Calculated properties

crystal & symmetry & system & functional & volume [Å³/atom] & lab value \\
\hline
IrAs & P6₃/mmc & - & DFT-LDA & 16 & - \\
O3-type NaCrS₂ & R-3m & biaxially strained by -3% in the (0001) plane & DFT (PBEsol) & 17 & unstrained NaCrS2 (R-3m): volume = 17.67 Å³/atom (4 K, diffraction) \\